| formula | symmetry | system | functional | remark | calculated band gap [eV] | experiment |
|---|---|---|---|---|---|---|
| KCaZrTaO<sub>6</sub> | F-43m | at 2 GPa | HSE06@PBE | - | 4.63 | - |
| BaFeO<sub>3</sub> | Pm-3m | ferromagnetic (110) planes stacked antiferromagnetically | GGA-PBEsol | - | 0.00 | - |
| Ag5CuSn2 | Pm | +2.4% biaxial strain in the (001) plane | r²SCAN | - | 0.00 | - |
| BaPbZr<sub>2</sub>O<sub>6</sub> | I4mm | -1.6% isotropic strain within the (001) plane | r²SCAN | - | 3.81 | - |
| ordered W<sub>0.25</sub>Mo<sub>0.75</sub>S<sub>2</sub> | Pmm2 | - | r2SCAN+rVV10 | - | 0.96 | - |
| gamma-Zn<sub>3</sub>P<sub>2</sub>O<sub>8</sub> | P2<sub>1</sub>/c | - | LDA | - | 3.86 | - |
| NiClI | - | 2D sheet, +2.4% in-plane biaxial strain | HSE | doubtful | 2.30 | - |
| Al3PAs2 | Imm2 | +2% uniaxial strain along [100], other dimensions held | PBEsol0 | - | 2.76 | - |
| Y<sub>2</sub>Se<sub>3</sub> | R-3m | - | LDA | - | 1.42 | - |
| ordered Mg<sub>0.5</sub>Zn<sub>0.5</sub>O | P4/mmm | - | LDA | - | 1.76 | Mg0.5Zn0.5O (alloy): band gap 4.5 eV (film) |
| InAlN2 | P3m1 | - | GGA-PBE | - | 1.00 | Al0.5In0.5N (alloy, wurtzite, P63mc): optical gap 2.56 eV (film, sputtered on sapphire, degenerate n-type 10^20-10^21 cm-3, Burstein-Moss shifted) |
| HfO<sub>2</sub> | P4<sub>2</sub>/nmc | - | r2SCANh | - | 6.11 | HfO2 (monoclinic, P21/c): band gap 5.8 eV |
| Pt3CoSi4 | P21/m | +3% biaxial strain in the (010) plane | WC | - | 0.00 | - |
| Zn<sub>4</sub>Ga<sub>2</sub>O<sub>7</sub> | P6<sub>3</sub>/mmc | - | PBE0@PBE | - | 3.58 | - |
| Ga<sub>6</sub>P<sub>5</sub>As | Pmm2 | - | HSE06@PBE | - | 2.08 | - |
| cristobalite-type BPO<sub>4</sub> | I-4 | uniaxial strain ∥ [110]: -0.5% | r²SCAN | - | 8.27 | - |
| NiCuMg | P3m1 | using the NiCuIn cell parameters | r²SCAN | - | 0.00 | - |
| ordered W<sub>0.25</sub>Mo<sub>0.75</sub>Se<sub>0.5</sub>Te<sub>1.5</sub> | P3m1 | uniaxial strain ∥ [0001]: +1.5% | rev-vdW-DF2 | - | 0.28 | - |
| SiC | Cm | +1.6% uniaxial strain along [010], other dimensions held | GGA-PBE | - | 0.00 | unstrained SiC (4H, P63mc): band gap 3.26 eV (indirect) |
| Ba<sub>2</sub>ZrSnO<sub>6</sub> | P4/mmm | - | PW91 | - | 2.17 | BaZr0.5Sn0.5O3 (alloy, Pm-3m): band gap 4.2 eV (UV-vis diffuse reflectance at room temperature) |
| Hf2S2SeTe | Cm | +0.75% shear strain between [010] and [100] | rev-vdW-DF2 | - | 0.00 | - |
| TiScO3 | P3m1 | at 5 GPa | r²SCAN | - | 0.00 | - |
| ordered Sc<sub>0.6</sub>Al<sub>0.4</sub>N | C2/m | - | AM05 | - | 0.45 | - |
| Ga2O3 | R-3 | - | PBE0@PBE | - | 5.15 | Ga2O3 (β, monoclinic): band gap 4.6 eV (direct, approximate) |
| ScIn<sub>2</sub>P<sub>2</sub>As | P-6m2 | - | r²SCAN | - | 0.00 | - |
| Bi<sub>2</sub>IrCoO<sub>6</sub> | P4mm | - | HSE | - | 0.00 | - |
| ordered Hf<sub>0.5</sub>Zr<sub>0.25</sub>Ti<sub>0.25</sub>O<sub>2</sub> | I-42m | - | HSE | - | 5.04 | - |
| BiSb<sub>3</sub>Se<sub>2</sub>Te<sub>4</sub> | - | 2D sheet, uniaxial strain of -0.8% in the sheet plane, transverse to the shortest primitive vector | HSE | - | 1.03 | - |
| Ni<sub>3</sub>Pb<sub>2</sub>Se<sub>2</sub> shandite | - | (10-10) biaxial strain, ε<sub>∥</sub> = +1.5%, ε<sub>⊥</sub> = 0 | GGA-PBEsol | - | 0.00 | - |
| GeSi<sub>2</sub>N<sub>4</sub> | Pm | - | GGA-PBE | - | 3.52 | - |
| Mo3TlTe3 | P63/m | -1.5% biaxial strain in the (10-10) plane | GGA-PBEsol | - | 0.00 | - |
| TaVWC<sub>2</sub> | R3m | - | SCAN | - | 0.00 | - |